Computed values

BEEF-vdW gives LaSnSe (P4/nmm) a theoretical band gap E_g of 0.00 eV.

r2SCAN+rVV10 gives the (0001) facet of Pd₂Se₃ (R-3c) (10.9 Å film) a theoretical band gap E_g of 0.00 eV.

r2SCAN meta-GGA predicts that Ga₂La₂Zn₃ (C2/m) has a theoretical band gap E_g of 0.00 eV.

DFT (PBEsol) predicts that CrCs₄SSe₃ (Cm) has a theoretical band gap E_g of 0.60 eV.

HSE06 hybrid DFT gives the (100) facet of AgCuIn₂S₄ (I-42m) (5.6 Å film) a theoretical band gap E_g of 2.50 eV.

AM05 gives L21 AlCo₂Nb a theoretical band gap E_g of 0.00 eV.

HSE06 hybrid DFT predicts that a slab cut parallel to the (111) plane of Br₆Rb₂Zr (about 12 Å thick (on the ordered crystal's own axes)) has a theoretical band gap E_g of 3.94 eV.

DFT (PBEsol) predicts that the (100) facet of ThCr2Si2-type Ir₂Si₂Tb (8.1 Å film) has a theoretical band gap E_g of 0.00 eV.

HISS+SOC predicts that CdF₆Hf (Fm-3m) has a theoretical band gap E_g of 9.00 eV.

HSE12 gives a slab cut parallel to the (101) plane of Ba₄CaZn (about 8 Å thick (on the ordered crystal's own axes)) a theoretical band gap E_g of 0.00 eV.

DFT (PBEsol) gives the (010) facet of Co₂S₂Sc₇ (Imm2) (6.8 Å film) a theoretical band gap E_g of 0.00 eV.

DFT (PBEsol) gives cubic inverse perovskite Ca₃GeO a theoretical band gap E_g of 0.00 eV. When Ca3GeO (Imma) is measured, the band gap is 0.8 eV (powder, diffuse reflectance).

HISS gives the (11-20) facet of CdS₂TeZn₂ (P3m1) (4.1 Å film) a theoretical band gap E_g of 3.65 eV.

DFT (PBEsol) gives a slab cut parallel to the (10-10) plane of Ag₆LaSr₂ (about 14 Å thick ({11-20} on the underlying hexagonal axes), with Cd for the outermost Ag) a theoretical band gap E_g of 0.00 eV.

r2SCAN+D4 predicts that the (010) facet of Ag₅Al (Cmmm) (18.1 Å film) has a theoretical band gap E_g of 0.00 eV.

HSE06 hybrid DFT predicts that a (100) film of BaZn2InSn (about 9 Å thick (on the ordered crystal's own axes), with Ag for the outermost In) has a theoretical band gap E_g of 0.00 eV.